Computed values

Crystal & Symmetry & Case & Theory & Result & experiment \\
\hline
Co$_{2}$RhS$_{4}$ & Imma, #74 & - & r2SCAN & atomic volume 16.0 Å3/atom & - \\
infinite-layer CaCuO$_{2}$ & - & - & r2SCAN & atomic volume 11.6 Å3/atom & - \\
SbAs$_{3}$Te$_{6}$ & P2$_{1}$/m, #11 & (20$\bar{5}$) surface & r2SCAN+rVV10 & surface energy 0.21 J/m² & - \\
CrB-type TaB & - & (010) surface & PBEsol & workfunction 4.87 eV & TaB (Cmcm): work function = 2.9 eV \\
La2O3 & R-3 & - & r2SCAN & atomic volume 18.5 Å3/atom & La2O3 (Ia-3): volume = 18.62 Å³/atom (diffraction) \\
CdInAlSe$_{4}$ & I$\bar{4}$, #82 & - & r2SCAN & atomic volume 28.0 Å3/atom & - \\
pyrite CuS$_{2}$ & - & - & r2SCAN & heat of formation -0.18 eV per atom & - \\
scheelite-type KReO$_{4}$ & - & - & HSE06 & computed energy band gap 5.67 eV & - \\